cubic silver sulfide in Fm-3m, same cell size and shape as Na<sub>2</sub>S by DFT (LDA) => mean distance to the nearest neighbour 2.768 Å, mean distance from the Ag site to its 4 nearest neighbours 2.768 Å
Al2PSb in P3m1, -1.5% uniaxial strain along [11-20] by DFT-PBEsol => lowest optical phonon at the zone centre (negative if imaginary) 61.57 cm⁻¹
ScInN2 in R-3m by MACE-MPA-0 (machine-learned potential) => shear modulus (Hill average) 102.3 GPa, Young's modulus (Hill average) 255.4 GPa, elastic constant C11 334.8 GPa, elastic constant C12 106.3 GPa, elastic constant C13 78.89 GPa, elastic constant C33 325.4 GPa
orthorhombic Cu<sub>3</sub>Ag<sub>3</sub>Sn<sub>2</sub> intermetallic in Pmm2, biaxially strained by -1% in the (001) plane by DFT-PBEsol (remark: doubtful) => energy relative to the unstrained cell 1.231 meV/atom
L11 NiCu in R-3m by DFT (LDA) => density of states within about 0.2 eV of the Fermi level 0.844 states/eV per atom, mean Fermi velocity 3.527 10⁵ m/s
tetragonal Zr<sub>10</sub>CrSb<sub>5</sub> (zirconium chromium antimonide) in I422, uniaxial [110] strain of -1% by DFT-PBEsol => calculated band gap 0.0 eV
orthorhombic Pb<sub>2</sub>ZrSnO<sub>6</sub> (lead zirconium tin oxide) in Amm2 by HSE06@PBE => calculated smallest direct gap 3.385 eV
trigonal ordered MoSe<sub>0.25</sub>Te<sub>1.75</sub> in P3m1 by DFT-PBE (remark: doubtful) => mean electron mass 0.84 electron masses
In2Al2N3Sb in P3m1, -3% biaxial strain in the (0001) plane by r²SCAN+D3(BJ) => calculated band gap 0.0 eV
rhombohedral FeNiTi<sub>2</sub>O<sub>6</sub> (iron nickel titanium oxide) in R3, biaxially strained by +1% in the (0001) plane by SevenNet-0 (machine-learned potential) => volume 11 Å³ per atom
In2O3 in R-3 by SevenNet-l3i5+D3(BJ) (machine-learned potential) => volume 14 Å³ per atom [experiment: In2O3 (R-3c): volume = 12.61 Å³/atom (diffraction)]
rhombohedral ordered InP<sub>0.5</sub>As<sub>0.5</sub> in R3m by WC => volume 27 Å³ per atom
rhombohedral Lu<sub>4</sub>ScGaAl<sub>2</sub>O<sub>12</sub> in R3, uniaxial [1-100] strain of +1.2% by DFT-PBEsol => volume 11 Å³ per atom
monoclinic In<sub>4</sub>PAs<sub>2</sub>Sb in Cm, biaxially strained by -2.25% in the (001) plane by revPBE+D3(BJ) => energy relative to the unstrained cell 7.765 meV/atom, mean in-plane stress, positive in tension -1.966 GPa
tetragonal BaCaTi<sub>2</sub>O<sub>6</sub> (barium calcium titanium oxide) in P4/mmm by MACE-MPA-0 (machine-learned potential) => volume 12 Å³ per atom
stishovite (silica) by RPBE => volume 8 Å³ per atom [experiment: volume = 7.75 Å³/atom (diffraction)]
tetragonal V<sub>6</sub>PtPd intermetallic in P4/mmm, biaxially strained by +0.5% in the (001) plane by MACE-MPA-0 (machine-learned potential) => energy relative to the unstrained cell 0.307 meV/atom, mean in-plane stress, positive in tension 0.712 GPa
berlinite aluminum phosphate in P3<sub>1</sub>21 by DFT-PBE => lattice constant a 5.062 Å, lattice constant c 11.17 Å, density 2.451 g/cm³, mean distance to the nearest neighbour 1.574 Å, shortest distance from P to its first shell of neighbours 1.538 Å, longest distance from P to its first shell of neighbours 1.540 Å [experiment: a = 4.942, c = 10.97 Å (berlinite (α-quartz type), 298 K, X-ray diffraction), density = 2.59 g/cm³ (hexagonal, 298 K)]
monoclinic MgZn<sub>2</sub>O<sub>3</sub> (magnesium zinc oxide) in Cm by DFT-PBE => calculated band gap 1.4 eV [experiment: MgZn2O3 (alloy, P63mc): band gap = 3.99 eV (film, optical transmission)]
Ga2PSb in P-4m2, +0.5% biaxial strain in the (001) plane by WC (remark: doubtful: the gap is so narrow that the bands may be crossed or inverted) => calculated smallest direct gap 0.059 eV
tetragonal ordered Ge<sub>0.5</sub>Si<sub>2.5</sub>N<sub>4</sub> in I-4, biaxially strained by -2% in the (110) plane by GFN1-xTB (tight binding) => mean electron mass 0.99 electron masses
HfCoNiSi2 in I-4m2 by DFT-PBEsol => lattice constant a 3.688 Å, lattice constant c 9.630 Å, density 8.933 g/cm³, mean distance to the nearest neighbour 2.356 Å
indium(III) chloride, two-dimensional structure, same cell size and shape as InBr<sub>3</sub> by DFT-PBE (remark: doubtful) => hole mass (harmonic mean over directions) 5.885 m_e
Cd6SSe2Te3 in Cm, -1.5% biaxial strain in the (001) plane by Stillinger-Weber (force field) => energy relative to the unstrained cell 3.639 meV/atom, mean in-plane stress, positive in tension -1.298 GPa